NaCl-type scandium monobismuthide | PET-OMAD-S (machine-learned potential) | compression modulus 56 GPa
Hg₄Se₃S in P4̄3m | Stillinger-Weber (force field) | energy relative to the composition-weighted average of HgS and HgSe in their F4̄3m forms 2.590 meV/atom
InGaN₂ in P4̄m2 | HSE06@PBE | calculated bandgap energy 1.37 eV; vs measured: In0.5Ga0.5N (alloy, wurtzite, P63mc): band gap = 1.75 eV (film, 295 K, optical absorption)
defect chalcopyrite mercury gallium sulfide | PET-OMAD-S (machine-learned potential) | atomic volume 22.2 Å³ per atom; vs measured: volume = 22.21 Å³/atom (diffraction)